First-principles data

Compound  Symmetry  System  Method  Remark  Result  lab value
D022 NbAl3  I4/mmm, tetragonal  Sn substituting for Al (site 1 of 2), 1 in 27  PBEsol  -  substitution energy E_sub 1.2 eV  -
tantalum gallium carbide (Ta4Ga2C)  Pbam, orthorhombic  -  MACE-MPA-0 (machine-learned potential)  -  bulk modulus K 172 GPa  -
ordered AlP0.75As0.25  Pmm2, orthorhombic  neutral vacancy on the As sublattice, 32-atom cell, from the pure elements  r2SCAN  -  defect formation enthalpy ΔHf 4.3 eV  -
MgCd2Se2Te  P3m1, trigonal  -  HSE06  -  volume 30 Å^3/atom  -
hafnium ruthenium carbide (HfRu3C)  Pm-3m, cubic  neutral antisite Hf on the Ru sublattice, 40-atom cell  PBEsol  -  DOS near EF (about ±0.4 eV) 0.375 states/eV per atom  -
vanadium niobium oxide (VNbO4)  P-421m, tetragonal  -  PET-OMat-S (machine-learned potential)  -  Voigt–Reuss–Hill shear modulus 78.04 GPa; E_VRH 206.4 GPa; C11 254.4 GPa; C12 173.1 GPa; C13 136.2 GPa; C33 349.7 GPa  -
strontium gallium niobium oxide (Sr2GaNbO6)  I4/m, tetragonal  (100) facet, 11.1 Å film  HSE06  -  calculated minimum vertical band gap 4.377 eV  bulk Sr2GaNbO6 (I4/m): band gap 3.8 eV (powder, diffuse reflectance)
AlSCl  P21/m, monoclinic  Zn substituting for Al, 1 in 8  HSE06+D3(BJ)  -  calculated largest energy gap near the Fermi level 3.801 eV; calculated E_LUMO − E_HOMO 0.908 eV; net magnetic moment of the simulation cell (spin only) 1 μ_B; highest spin moment of any atom 0.451 μ_B  -
scandium copper sulfide (Sc5CuS8)  F-43m, cubic  neutral vacancy on the Sc sublattice (6-fold site), 28-atom cell, from the pure elements  PBEsol  doubtful  defect formation enthalpy ΔHf 7.9 eV  -
TaSiGe  P3112, trigonal  -  HSE06  -  calculated band-gap energy 0.0 eV  TaSiGe (phase not stated): band gap 0 eV (metallic, no gap)
TaNbMoS5Se  P1, triclinic  -  r2SCAN+D3(BJ)-ATM  -  volume 19 Å^3/atom  -
intermetallic Pt4Ag(001) surface  C2/m, monoclinic  17.9 Å film  EAM (force field)  -  γ_surf 2.9 J m⁻²  -
MnAl  Pm-3m  Au substituting for Mn, 1 in 16  r2SCAN-L  doubtful: it includes the strain energy of another functional's geometry  substitution energy E_sub 0.2 eV  -
strontium gallium phosphide (SrGaP)  Pnma, orthorhombic  (001) facet, 8.7 Å film  r2SCAN  -  mean nearest-neighbour (NN) spacing 2.671 Å; film thickness t from the outermost nuclear positions 7.601 Å; minimum interatomic distance 2.450 Å  -
iron zirconium silicide (Fe2Zr3Si4)  C2/m, monoclinic  (010) facet, 5.8 Å film  HISS  -  DOS near EF (about ±0.2 eV) 0.301 states/eV per atom; spin polarisation of the electronic states near the Fermi level -8.23 %; highest spin moment of any atom 2.949 μ_B  -
cobalt chromium selenide (CoCr2Se4)  C2/m, monoclinic  (110) facet, 6.8 Å film  PBEsol  doubtful  total magnetic moment per atom 0.6 Bohr magnetons per atom  -